{"formula": "TiMo", "sg": "R-3m", "case": "at 1.5 GPa", "xc": "SevenNet-0 (machine-learned potential)", "remark": "doubtful: it relaxed to a cell whose proportions differ from the given one's by over 8%", "volume [Å³ per atom]": 16.5}
{"formula": "Ga2LaO6Y", "sg": "R32, no. 155", "case": "-1% uniaxial strain along [0001]", "xc": "PBEsol", "volume [Å³ per atom]": 11.3}
{"formula": "Co3NiSi8", "sg": "Cmmm, no. 65", "case": "-1% uniaxial strain along [010]", "xc": "MACE-MPA-0 (machine-learned potential)", "volume [Å³ per atom]": 13.0}
{"formula": "ordered CsSnCl1.5Br1.5", "sg": "P4mm, no. 99", "xc": "PBEsol", "volume [Å³ per atom]": 36.3}
{"formula": "Al2SeS", "sg": "P-6m2", "xc": "LDA", "volume [Å³ per atom]": 22.4}
{"formula": "ordered Mg0.5Zn0.5O", "sg": "R3m, no. 160", "case": "at 6 GPa", "xc": "LDA", "volume [Å³ per atom]": 11.0}
{"formula": "BaFe2S4", "sg": "I4/m", "case": "-0.5% uniaxial strain along [001]", "xc": "MACE-MPA-0 (machine-learned potential)", "volume [Å³ per atom]": 20.6}
{"formula": "O5TiW", "sg": "Pm, no. 6", "case": "at 5 GPa", "xc": "PBEsol", "volume [Å³ per atom]": 11.5}
{"formula": "Pb2FeNbO6", "sg": "P4/mmm", "xc": "MACE-MPA-0 (machine-learned potential)", "volume [Å³ per atom]": 13.4}
{"formula": "Cu2NiSn", "sg": "Cmcm, no. 63", "case": "-0.5% biaxial strain in the (001) plane", "xc": "PBEsol", "volume [Å³ per atom]": 13.4, "measured": "unstrained Cu2NiSn (Fm-3m): volume = 13.26 Å³/atom (diffraction)"}
{"formula": "CaZn6O7", "sg": "Imm2", "xc": "LDA", "volume [Å³ per atom]": 11.9}
{"formula": "WMoSe4", "sg": "Cc", "xc": "GFN1-xTB (tight binding)", "remark": "doubtful: it relaxed to a cell whose proportions differ from the given one's by over 8%", "volume [Å³ per atom]": 19.2}
{"formula": "Al7Cu2Ru5", "sg": "P4/mmm, no. 123", "case": "+1.6% biaxial strain in the (001) plane", "xc": "PET-OMat-S (machine-learned potential)", "volume [Å³ per atom]": 13.8}
{"formula": "ordered NiGe0.25Si0.75", "sg": "R3, no. 146", "case": "+1% biaxial strain in the (0001) plane", "xc": "PBE", "volume [Å³ per atom]": 12.1}
{"formula": "N2RuW", "sg": "R-3m, no. 166", "xc": "PET-OMAD-S (machine-learned potential)", "volume [Å³ per atom]": 9.7}
{"formula": "In2GaSb2As", "sg": "Imm2", "xc": "r2SCAN", "volume [Å³ per atom]": 30.7}